Simulation summary

At the DFT (LDA) level, L21 Co2FeSi (strained +3.6% in shear between [001] and [110]) shows a magnetic moment of 1.25 μB per atom. Experimentally, unstrained Co2FeSi (L2_1 Heusler, Fm-3m) has a saturation moment per atom of 1.492 μB (5 K, SQUID magnetometry).